DFT results

We ran HSE06@PBE on open-framework silicon (Si24) (Cmcm) and found that its calculated electronic band gap is 1.08 eV. Experimentally, it has a band gap of 1.3 eV (open-framework Si24, quasidirect).
When SnO₂ (tin dioxide) (P6₂22) is calculated with HSE06, the calculated electronic band gap is 3.46 eV. Measurements on SnO2 (P42/mnm) find a band gap of 3.5 eV (approximate).
We ran HSE06@PBE on AsS (C2/c) and found that its calculated electronic band gap is 2.29 eV. Experiment gives AsS (realgar, P21/c) a band gap of 2.5 eV.
When Ga₄N₃F₃ (C2) is calculated with HSE06@PBE, the calculated electronic band gap is 2.27 eV.
When MnRuPtNi₅ (Immm) is calculated with LDA (VWN), the calculated electronic band gap is 0.00 eV.
We ran GLLB-SC on ordered W₀.₅Mo₀.₅Te₂ (P6̄m2) (biaxially strained by +1.6% in the (0001) plane) and found that its calculated electronic band gap is 0.98 eV.
We ran PBE0@PBE on berlinite (aluminum phosphate) (P3₁21) (-1.5% [112̄0] uniaxial strain) and found that its calculated electronic band gap is 8.42 eV. Experimentally, unstrained AlPO4 (phase not stated) has an optical gap of 8.1 eV.
We ran MS2 on delafossite ScCuO₂ (R3̄m) (uniaxial [0001] strain of +2.4%, laterally clamped) and found that its calculated electronic band gap is 2.20 eV. In experiments on unstrained ScCuO2 (3-layer polytype, R-3m), the optical gap is 3.88 eV (powder, UV-vis absorption spectra).
When GeBiSbTe4 (P2/m) (+3% biaxial strain in the (100) plane) is calculated with HSEsol (remark: doubtful: the step to a band edge, which was taken from another method's bands, may not hold here), the calculated electronic band gap is 0.00 eV. Experimentally, unstrained GeBiSbTe4 (trigonal, R-3m) has a band gap of 0.2 eV.
We ran PBE on LaI₃ (lanthanum iodide) (P6₃/m) and found that its calculated electronic band gap is 2.20 eV. In experiments on LaI3 (Cmcm), the band gap is 3.3 eV.
We ran HSE06 on HfO2 (Pca21) (+0.75% biaxial strain in the (001) plane) and found that its calculated electronic band gap is 5.99 eV. Experiment gives unstrained HfO2 (monoclinic, P21/c) a band gap of 5.8 eV.
We ran PBEsol on MgAl2S4 (Fd-3m) and found that its calculated electronic band gap is 2.42 eV. Experiment gives MgAl2S4 (Pnma) a band gap of 4.33 eV (single crystal, 13 K, optical absorption).